DFT results

Formula, Symmetry, Functional, Result, observed
CsRbUSe3, "C2/c, monoclinic", r²SCAN+rVV10, size of the spin moment per uranium atom with spin-orbit interaction included 1.81 Bohr magnetons, -
Nb2V3Rh, "P6_3/mmc, hexagonal", DFT (r2SCAN), L* (CIELAB colour) 83; colour parameter a* -1; b* (CIELAB color) 2; C* value in CIELAB color space 2, -
TaMoIrPt, "Pmmm, orthorhombic", DFT (r2SCAN), minimum Ir–Pt interatomic distance 2.78 Å; minimum Ta–Mo interatomic distance 2.78 Å, -
MgMn2Ni9, "P4/mmm, tetragonal", DFT (r2SCAN), volume magnetization μ_0M 1.02 T; spin polarization P at the Fermi energy -33 %, -
BaS3 (barium trisulfide), "P-42_1m, tetragonal", hybrid DFT (HSE06), calculated min. direct gap 2.47 eV; bandgap calculated with spin–orbit coupling (SOC) 2.45 eV, "BaS3 (P-421m): optical gap = 2.6 eV (give or take 0.1, at room temperature, from a Tauc plot of transmittance, on a polycrystalline film)"
Zr4WZn3, "P4/mmm, tetragonal", DFT (r2SCAN), B_0 121 GPa, -
Cs2HgTeBr6, "Fm-3m, cubic", r²SCAN+rVV10, interband contribution to ε_2 at 3 eV 2.7; interband contribution to ε_2 at 5 eV 1.2, -
ZnVO(AsO4), "Pnma, orthorhombic", DFT (r2SCAN), mean Zn Bader volume 11.5 Å³; mean V Bader volume 8.0 Å³; mean As Bader volume 7.7 Å³; mean O Bader volume 14.9 Å³, -